* alpha-Sn, +0.8% uniaxial strain along [001]: PET-OMAD-S (machine-learned potential) volume 34.9 A^3/atom [experiment: unstrained Sn (Fd-3m): volume = 34.19 Å³/atom (diffraction)]
* Mn$_3$Co$_3$Pt$_2$ intermetallic in P4mm, -2% biaxial strain in the (001) plane: PBE (remark: not the ground state) volume 13.1 A^3/atom
* MgZn$_3$SeTe$_3$ in P3m1, at 3 GPa: r2SCAN volume 26.7 A^3/atom
* BC$_2$P in P222$_1$, -3.6% uniaxial strain along [100]: SevenNet-0 (machine-learned potential) (remark: doubtful: it relaxed to a cell whose proportions differ from the given one's by over 8%) volume 8.0 A^3/atom
* In$_2$Ga$_2$SSe$_3$ in P3m1, +2.4% biaxial strain in the (0001) plane: MACE-MPA-0+D3(BJ) (machine-learned potential) volume 27.7 A^3/atom
* AlB3As4 in P-43m: PBEsol volume 15.9 A^3/atom
* Rh: AM05 volume 13.5 A^3/atom [experiment: volume = 13.75 Å³/atom (diffraction)]
* CdZnSSe in P3m1, +1% biaxial strain in the (0001) plane: PET-OMat-S (machine-learned potential) volume 25.2 A^3/atom
* gallium aluminum phosphide (GaAl$_4$P$_5$) in Imm2, -0.5% uniaxial strain along [010]: PET-OMat-S+D3(BJ) (machine-learned potential) volume 20.2 A^3/atom
* rubidium platinum palladium fluoride (Rb$_4$PtPdF$_{12}$) in R$\bar{3}$m, -0.8% biaxial strain in the (0001) plane: PBE volume 18.9 A^3/atom
* beta-quartz GeO$_2$: PET-MAD-S 1.6 (machine-learned potential) volume 16.4 A^3/atom [experiment: GeO2 (P42/mnm): volume = 9.22 Å³/atom (diffraction)]
* CuNi$_3$In$_2$ intermetallic in P$\bar{6}$m2, -0.5% biaxial strain in the (0001) plane: SevenNet-l3i5 (machine-learned potential) volume 15.9 A^3/atom